According to PET-OMat-S (machine-learned potential), PbAl₂CaSi (P3m1, no. 156) has a lowest optical phonon frequency at Γ (imaginary shown as negative) of 55.24 cm^-1. At the DFT (r2SCAN) level, InScSi₂O₇ (C2, no. 5) shows a cell length a of 6.590 Å, a lattice parameter b of 8.567 Å and a c-axis lattice parameter of 4.700 Å. According to DFT (r2SCAN), the Ga₃P₂As(010) surface (Cm, no. 8) (17.5 Å film) has an E_vac − E_CBM of 4.14 eV. According to SCAN, the (11-20) surface of CsNaCl2 (R-3m) (8.9 Å film) has an ionization potential (IP) of 6.19 eV. At the DFT (PBE) level, Al₂ScLaO₆ (Imm2, no. 44) shows a cell length a of 5.347 Å, a lattice parameter b of 7.487 Å and a c-axis lattice parameter of 5.260 Å. According to DFT (PBEsol), Zn substituting for Al in FeAl (Pm-3m) (1 in 16) has a density of states N(E) averaged over approximately EF ± 0.4 eV of 1.100 states/eV per atom, a spin polarization near the Fermi level of -58.68 %, a total spin moment per cell of 11.78 μB and a highest spin moment of any atom of 1.193 μB. At the DFT (PBEsol) level, a (101)-oriented surface of vanadium diantimonide (VSb₂) (I4/mcm, no. 140) (6.3 Å film) shows a net magnetic moment μ of 0.26 μB/atom. At the GFN1-xTB (tight binding) level, Si₂GeSn (Cm, no. 8) shows a mean atomic volume of 24.8 Å³ per atom. At the PBEsol+D3(BJ) level, C substituting for N in Sr2NBr (R-3m) (1 in 7) (remark: doubtful) shows a calculated widest DOS gap near the Fermi level EF of 0.907 eV. At the DFT (PBE) level, the Si₃Ge(010) surface (Imm2, no. 44) (19.3 Å film, hydrogen-capped) shows an E_surf with the bulk solid and H₂ molecules as reference states of 0.196 J/m^2. According to PBE+D3(BJ), Sn₄S₅Se₃ (P1, no. 1) has a cell length a of 3.733 Å, a lattice parameter b of 6.453 Å and a c-axis lattice parameter of 12.42 Å. At the DFT (PBEsol) level, the (010) surface of BeZnSTe (Cm) (5.8 Å film) shows a calculated energy band gap of 1.58 eV. At the DFT (PBEsol) level, the MnP-type platinum silicide(001) surface (12.0 Å film) shows a density of states N(E) averaged over approximately EF ± 0.2 eV of 0.300 states/eV per atom. According to DFT (r2SCAN), KNaLi6Pb2O8 (P1) has a cell length a of 5.840 Å, a lattice parameter b of 5.970 Å and a c-axis lattice parameter of 6.783 Å. According to AM05, tin incorporated on the niobium sublattice (Sn_Nb) in t-lanthanum niobate (1 in 4) has a calculated widest DOS gap near the Fermi level EF of 4.003 eV and a calculated E_gap (HOMO-LUMO) of 0.000 eV. Experiment gives undoped LaNbO4 (monoclinic fergusonite, C2/c) a band gap of 4.35 eV (powder, UV-vis diffuse reflectance). According to PET-OMat-S (machine-learned potential), a neutral missing silicon atom (v_Si) (site 9 of 11) in Ge₃Si₁₁ (Cm, no. 8) (56-atom cell, Ge-rich) has a formation energy of 3.12 eV. According to PBE+D3(BJ), a two-dimensional crystal of Sn₂TiS₆ (C2/m, no. 12) (1 layer) has an energy of cleavage of 0.36 J/m^2. According to DFT (PBEsol), zirconium incorporated on the niobium sublattice (Zr_Nb) in NbSiC₂ (P3m1, no. 156) (1 in 9) has a substitution energy E_sub of -0.46 eV. At the r²SCAN+rVV10 level, nitrogen incorporated on the oxygen sublattice (N_O) in CaH₂O₂ (P3̄m1, no. 164) (1 in 12) shows a total spin moment per cell of 1 μB and a highest spin moment of any atom of 0.613 μB. According to PET-MAD-S 1.6 (machine-learned potential), InGa2Al9N12 (P31m) has an enthalpy of formation of -1.33 eV atom⁻¹. At the PET-OMat-S (machine-learned potential) level, Y₂CaTeSe₃ (Pm, no. 6) shows a polycrystalline shear modulus in the Voigt-Reuss-Hill approximation of 24.64 GPa, an E_Hill of 60.77 GPa, a highest Γ-point phonon frequency of the simulation cell of 215.2 cm^-1, a mixing enthalpy with respect to P2/m CaY₂Te₄ and P2/m CaY₂Se₄ of 7.359 meV/atom, a VRH Poisson's ratio of 0.233 and a polycrystalline P-wave velocity of 3.949 km s⁻¹. At the DFT (PBE) level, Cr₂MoSi₆ (C222, no. 21) shows an enthalpy of formation of -0.36 eV atom⁻¹. At the DFT (r2SCAN) level, phosphorus incorporated on the tellurium sublattice (P_Te) (site 2 of 2) in Cd₆SSe₃Te₂ (P3m1, no. 156) (1 in 6) shows a cell length a of 4.364 Å, a c-axis lattice parameter of 21.61 Å, a doped-site bond distance d_avg, averaged over the 4 nearest neighbours of 2.496 Å and a relative change in mean atomic volume of -2.114 %. According to DFT (PBE), a neutral missing aluminum atom (v_Al) in GaAlO₃ (R3c, no. 161) (40-atom cell) has an average outward relaxation of the first-neighbor shell around the defect of 0.176 Å and a maximum change in position of a host atom of 0.289 Å. At the PET-OMAD-S (machine-learned potential) level, rutile tungsten dioxide shows a mean atomic volume of 11.0 Å³ per atom. Experimentally, WO2 (P21/c) has a volume of 11.09 Å³/atom (diffraction). At the DFT (PBE) level, the AlMo₂WN₄(010) surface (Cm, no. 8) (7.7 Å film) shows a density of states N(E) averaged over approximately EF ± 0.2 eV of 0.431 states/eV per atom. At the PET-OMat-S (machine-learned potential) level, a neutral N vacancy in B2NP (P3m1) (36-atom cell, from the pure elements) shows a formation energy of 2.64 eV. At the DFT (PBE) level, SnSiO₄ (Cmmm, no. 65) shows a calculated energy band gap of 2.12 eV. According to DFT (PBEsol), In₂B₄N₃P₃ (Cm, no. 8) has a density of states N(E) averaged over approximately EF ± 0.4 eV of 0.173 states/eV per atom. At the DFT (PBEsol) level, chromium incorporated on the iron sublattice (Cr_Fe) (next to 6 Fe and 2 Mn) in Fe₅Mn (P3̄m1, no. 164) (6.67% Cr) (remark: doubtful) shows a density of states N(E) averaged over approximately EF ± 0.4 eV of 1.032 states/eV per atom, a spin polarization near the Fermi level of 35.61 %, a total spin moment per cell of 31.76 μB and a highest spin moment of any atom of 2.131 μB. At the hybrid DFT (HSE06) level, Ge4S7Se (P3m1) (remark: doubtful: the step to a band edge, which was taken from another method's bands, may not hold here) shows a calculated energy band gap of 0.29 eV. According to DFT (PBE), the IrRu(110) surface (P4/mmm, no. 123) (9.6 Å film) has a γ_surf of 3.11 J/m^2.